Pt6CoMn in P4/mmm, neutral vacant platinum site (next to 4 Mn and 8 Pt), 32-site supercell by GGA-PBEsol (remark: not the ground state; doubtful) -> net spin moment of the cell 28.25 μB
TaRhO4(0 0 1) in P2/c, film thickness 10.2 Å by HSE12s -> calculated band gap 2.35 eV
zircon-type CrLuO4(1 1 0), film thickness 4.9 Å by r²SCAN -> net magnetic moment 0.17 μB per atom
HfAgCuIn in F-43m by PET-OMAD-S (machine-learned potential) -> bulk modulus 120 GPa
AlPtCa in Pbcm, neutral platinum-on-aluminum antisite defect, 24-atom supercell, referenced to the pure elements by GGA-PBEsol -> formation energy 0.38 eV
GaLa in Cmcm by GGA-PBEsol -> density of states within about 0.4 eV of the Fermi level 0.625 states/eV per atom, shear modulus (Hill average) 35.62 GPa, Young's modulus (Hill average) 89.53 GPa, Poisson's ratio (Hill average) 0.257, longitudinal speed of sound in a polycrystal 3.905 km/s, transverse speed of sound in a polycrystal 2.234 km/s
SnInCu2(0 0 1) in Pmmn, film thickness 7.1 Å by GGA-PBEsol (remark: doubtful) -> density of states within about 0.2 eV of the Fermi level 0.380 states/eV per atom
ordered Cs0.2Rb0.8I(11-20) in R-3m, film thickness 5.2 Å by SG4 -> electron affinity 1.51 eV
ordered ScOCl0.5Br0.5 in Pmm2, isolated sheet, 1 monolayer by HSE06+D3 (remark: doubtful) -> ionization potential 8.21 eV
L12 Cu3Ag in Pm-3m, neutral vacant silver site, 32-site supercell by GGA-PBEsol -> density of states within about 0.4 eV of the Fermi level 0.314 states/eV per atom
Pd4PtMg in Cmmm by PBEsol+DMFT -> largest lasting moment of a d shell in the paramagnet 0.059 μB, largest instantaneous moment of a d shell 0.653 μB, mass enhancement of the quasiparticles 1.071
AlAg4Au(0 1 0) in Cmmm, film thickness 18.8 Å by r²SCAN+SOC (remark: doubtful: it includes the strain energy of another functional's geometry) -> surface energy 1.12 J/m²
MnCu2AgSe4 in I-42m, cadmium on the silver site, site fraction 1/4 by SevenNet-0 (machine-learned potential) -> substitution energy -1.04 eV
Al2Re3Mn in Amm2 by MACE-MPA-0 (machine-learned potential) -> volume 13.8 Å³ per atom
HfK2H6(10-10) in P-62m, film thickness 10.9 Å by revTPSS -> electron affinity 0.59 eV
CoFeSrSi2(1 0 0) in I-4m2, film thickness 5.9 Å by HSE -> net magnetic moment 0.73 μB per atom
Ga3In3STe5, neutral vacant gallium site (next to 1 In and 3 Te) in a sheet, 60-site supercell by DFT-LDA -> calculated widest gap near the Fermi level 0.580 eV, calculated gap between filled and empty levels 0.073 eV
ordered CaNi2P0.5As1.5 in P-4m2, selenium on the phosphorus site, site fraction 1/4 by PET-OMat-S (machine-learned potential) -> substitution energy 0.39 eV
LiFeW2O8 in C2/c, Ti substituting for Fe, 1 in 4 by r²SCAN+rVV10 (remark: not the ground state) -> net spin moment of the cell 14 μB, largest spin moment on one atom 3.897 μB
WTa2Ge3Si3 in C2, neutral vacant tantalum site, 27-site supercell by BEEF-vdW -> density of states within about 0.4 eV of the Fermi level 0.306 states/eV per atom
In3Ga4AlSb8 in Pm by HLE17 -> calculated gap between filled and empty levels 0.020 eV
Bi3TiBa in P63/mmc by GGA-PBEsol -> bulk modulus 47 GPa
ordered Zr3In0.5Al0.5 in Pm-3, neutral aluminum-on-indium antisite defect, 32-site supercell by HSE -> density of states within about 0.4 eV of the Fermi level 0.904 states/eV per atom
GaTi3C in Cmmm, neutral titanium self-interstitial, 30-site supercell by r²SCAN+D3(BJ)-ATM (remark: doubtful: the average over energy may be far from the value at the Fermi level itself, and can even change the other way) -> density of states within about 0.4 eV of the Fermi level 0.631 states/eV per atom
VMnFeCo in F-43m by r²SCAN (remark: doubtful) -> lattice constant a 5.823 Å, density 7.425 g/cm³, mean distance to the nearest neighbour 2.521 Å, shortest distance between two atoms 2.521 Å
Ta4CN3 in P-6m2 by DFT-LDA -> density of states within about 0.2 eV of the Fermi level 0.347 states/eV per atom
hexagonal perovskite Nb4Ba5O15, cadmium on the niobium site (3-fold site), site fraction 1/4 by HSE (remark: doubtful) -> calculated widest gap near the Fermi level 2.002 eV [measured: undoped Nb4Ba5O15 (P-3m1): band gap 3.78 eV (powder, diffuse reflectance)]
Tl5Te2Br in I4/mcm, neutral vacant thallium site (6-fold site), 32-site supercell by HSE -> calculated widest gap near the Fermi level 0.680 eV, calculated gap between filled and empty levels 0.000 eV
ordered PbSn2S1.5Se1.5(10-10) in P-3m1, film thickness 7.2 Å by r²SCAN -> electron affinity 4.32 eV
MgNi2Al in Fm-3m, (110) surface, 8.3 Å film by mBEEF -> density of states within about 0.2 eV of the Fermi level 0.477 states/eV per atom
Sn7Co2La3 in P2/m, nickel on the cobalt site, site fraction 1/4 by GGA-PBEsol -> substitution energy -0.41 eV
ZnCd4Mg2Se7 in R3m, neutral vacant cadmium site (site 3 of 4), 42-atom supercell, referenced to the pure elements by rev-vdW-DF2 (remark: doubtful: it includes the strain energy of another functional's geometry) -> formation energy 3.11 eV